PBEsol+SOC run on AgMnAlTe3 (space group Cm, no. 8) (remark: not the ground state; doubtful: the gap is so narrow that the bands may be inverted) finished: me* = 0.82 m₀
DFT (r2SCAN) run on K3H2F (space group Immm, no. 71), pressurized to 1.5 GPa finished: lowest optical phonon frequency at Γ (imaginary shown as negative) = 104.6 1/cm, average ε∞ = 2.387, long-wavelength index of refraction (isotropic average) = 1.545
HISS run on quaternary Heusler MnCoNiSn (space group F-43m, no. 216), (001) in-plane biaxial strain of -0.5% finished: computed energy gap = 0.00 eV
DFT (r2SCAN) run on Zn5Cu3 (space group P4/mmm, no. 123) finished: density ρ = 8.383 g/cm3, ⟨dNN⟩ = 2.528 angstrom, a-axis length = 2.862 angstrom, lattice parameter c = 12.52 angstrom, avg. NN distance at the Zn site (12 neighbors) = 2.672 angstrom
BEEF-vdW run on Rb2CdF2Br2 (space group I4/mmm, no. 139) finished: ΔHf = -2.15 eV/atom
PET-OMat-S (machine-learned potential) run on Te (space group P3121, no. 152), uniaxial strain ε = +1% along [0001] finished: volume per atom = 35.3 Å3/atom [measured: unstrained Te (P3221): volume = 33.77 Å³/atom (diffraction)]
hybrid DFT (HSE06) run on Rb2PbCd2Te4 (space group C2/m, no. 12), in the Rb2PbCd2Se4 lattice finished: lowest optical phonon frequency at Γ (imaginary shown as negative) = 39.20 1/cm
DFT (r2SCAN) run on Ta2NbC2 (space group C2/c, no. 15) finished: D(E) averaged from about 0.2 eV below to about 0.2 eV above EF = 0.352 states/eV per atom
hybrid DFT (HSE06) run on Ba2AgAuSb2 (space group P-6m2) finished: computed energy gap = 0.00 eV
HSEsol run on In4RhCu (space group I422, no. 97) finished: lowest optical phonon frequency at Γ (imaginary shown as negative) = 83.72 1/cm
HSEsol run on Pt4Pd3Si (space group I4/mmm, no. 139), sheared by +3.38% between the [110] and [001] axes finished: computed energy gap = 0.00 eV
DFT (r2SCAN) run on Zr2TiAg (space group P4/mmm, no. 123), in the Zr2TiCu lattice finished: lowest optical phonon frequency at Γ (imaginary shown as negative) = 118.1 1/cm